Relaxed structures from a DFT study of H on N's site in Si3N4 (P63/m)

They can include metastable forms and reference structures, such as a clean host or a free molecule. Learned potentials proposed many of the starting structures, and made any amorphous part.

A periodic cell (HN47Si36, charge +2), relaxed in r2SCAN with forces of up to 0.37 eV/Å left:
84
Lattice="3.8028 -6.5866 5.8122 -7.6055 0 5.8122 -3.8028 -6.5866 -5.8122" pbc="T T T"
N -2.791 -8.767 -2.174
N -6.181 -6.387 -2.186
N -2.416 -4.586 -2.193
Si -3.631 -9.288 -0.758
N -1.017 -10.996 -0.719
N -5.19 -8.568 -0.731
N -9.004 -6.8 -0.726
N -1.459 -6.755 -0.737
Si -6.203 -5.447 -0.732
Si -1.584 -4.991 -0.74
N -4.812 -4.404 -0.74
N -1.382 -1.978 -0.736
Si -0.19 -10.643 0.725
H 0.111 -8.999 0.726
N -7.606 -8.784 0.746
N -2.839 -8.759 0.728
Si -6.019 -8.115 0.725
Si -8.981 -7.742 0.728
Si -1.837 -7.443 0.728
N -6.171 -6.39 0.722
N -2.429 -4.615 0.727
Si -4.022 -3.904 0.723
N -3.803 -2.194 0.703
Si -2.211 -1.524 0.723
Si -2.43 -12.032 2.179
Si -5.403 -11.666 2.178
N -3.806 -10.992 2.178
N -1.018 -10.993 2.17
Si -3.63 -9.293 2.209
N -5.192 -8.567 2.192
N -9.006 -6.802 2.195
N -1.461 -6.754 2.192
Si -6.206 -5.444 2.172
Si 1.384 -5.404 2.204
Si -9.173 -5.082 2.189
Si -1.588 -4.99 2.199
N -7.591 -4.407 2.183
N -4.816 -4.413 2.178
N 0.01 -4.376 2.18
Si -7.348 -2.709 2.191
Si 0.212 -2.654 2.171
N -1.382 -1.984 2.173
N -0.001 -8.77 3.542
N -6.219 -11.197 3.638
Si -7.801 -10.502 3.64
Si -0.206 -10.49 3.622
N -2.781 -8.778 3.626
Si -6.023 -8.097 3.634
Si 1.589 -8.095 3.637
Si -8.999 -7.757 3.633
Si -1.393 -7.749 3.635
N -6.2 -6.381 3.638
N 1.404 -6.376 3.632
N -2.427 -4.596 3.644
Si -4.018 -3.905 3.635
N -6.576 -2.179 3.636
N -3.804 -2.196 3.625
Si -2.216 -1.525 3.625
Si -5.177 -1.155 3.631
N -7.608 -8.779 3.726
Si -5.371 -11.673 5.073
N -3.787 -10.996 5.085
Si -3.55 -9.301 5.085
N -5.147 -8.558 5.078
N -1.415 -6.8 5.077
Si -6.222 -5.408 5.066
Si 1.37 -5.44 5.093
Si -1.603 -5.075 5.092
N -7.596 -4.376 5.092
N -4.818 -4.413 5.091
N -0.005 -4.404 5.091
Si -7.388 -2.654 5.087
N -6.203 -11.226 6.539
N -2.778 -8.771 6.54
Si -5.723 -7.98 6.541
Si -1.376 -7.74 6.537
N -6.207 -6.376 6.542
N 1.417 -6.385 6.537
N -2.431 -4.622 6.542
Si -4.009 -3.91 6.543
N -6.587 -2.162 6.538
N -5.145 -8.554 8.003
N -1.411 -6.797 7.989
N -4.814 -4.406 8.002

A periodic cell (HN47Si36, charge -1, atomic moments summing to 0.5 μB), relaxed in r2SCAN with forces of up to 0.16 eV/Å left:
84
Lattice="3.8028 -6.5866 5.8122 -7.6055 0 5.8122 -3.8028 -6.5866 -5.8122" pbc="T T T"
N -2.809 -8.772 -2.169
N -6.176 -6.389 -2.196
N -2.403 -4.574 -2.21
Si -1.401 -7.759 -2.138
N -0.99 -11.025 -0.714
Si -3.653 -9.275 -0.734
N -5.236 -8.59 -0.749
N -8.96 -6.847 -0.746
N -1.544 -6.737 -0.75
Si -6.192 -5.445 -0.74
Si -1.597 -5.019 -0.744
N -4.793 -4.412 -0.75
N -1.374 -1.972 -0.743
Si -0.06 -10.439 0.72
N -7.609 -8.803 0.743
N -2.99 -8.679 0.729
H -0.545 -8.561 0.72
Si -6.023 -8.124 0.731
Si -8.982 -7.76 0.733
Si -1.629 -7.626 0.728
N -6.157 -6.397 0.72
N -2.412 -4.563 0.722
Si -4.01 -3.904 0.712
N -3.8 -2.191 0.688
Si -2.207 -1.517 0.707
Si -2.388 -12.009 2.161
Si -5.389 -11.676 2.182
N -3.8 -10.996 2.175
N -0.99 -11.008 2.159
Si -3.651 -9.276 2.193
N -5.243 -8.599 2.21
N -8.97 -6.844 2.211
N -1.548 -6.734 2.204
Si -6.201 -5.452 2.182
Si 1.398 -5.445 2.163
Si -9.166 -5.12 2.179
Si -1.595 -5.018 2.187
N -7.581 -4.42 2.178
N -4.799 -4.43 2.171
N 0.01 -4.391 2.181
Si -7.381 -2.699 2.176
Si 0.21 -2.678 2.178
N -1.379 -1.98 2.163
N -0.004 -8.758 3.527
N -6.214 -11.234 3.642
Si -0.198 -10.488 3.586
N -2.783 -8.793 3.617
Si 1.609 -8.098 3.598
Si -1.409 -7.738 3.603
N -6.185 -6.389 3.642
N 1.406 -6.378 3.629
N -2.414 -4.575 3.649
Si -4.01 -3.917 3.633
N -6.567 -2.205 3.632
N -3.805 -2.209 3.587
Si -2.226 -1.526 3.609
Si -5.179 -1.183 3.614
Si -7.802 -10.519 3.669
Si -6.019 -8.114 3.681
N -7.616 -8.788 3.773
Si -5.359 -11.716 5.084
N -3.776 -11.009 5.078
Si -3.581 -9.287 5.083
N -5.133 -8.572 5.077
N -1.431 -6.805 5.071
Si -6.212 -5.45 5.112
Si 1.409 -5.427 5.086
Si -1.589 -5.077 5.087
N -7.596 -4.393 5.086
N -4.813 -4.41 5.086
N 0.002 -4.406 5.09
Si -7.392 -2.679 5.078
N -6.196 -11.426 6.535
N -2.753 -8.81 6.534
Si -6.11 -8.267 6.546
Si -1.387 -7.753 6.522
N -6.159 -6.39 6.543
N 1.404 -6.388 6.532
N -2.423 -4.635 6.543
Si -4.007 -3.93 6.548
N -6.593 -2.172 6.537
N -5.121 -8.555 8.007
N -1.417 -6.813 7.98
N -4.809 -4.4 8.01
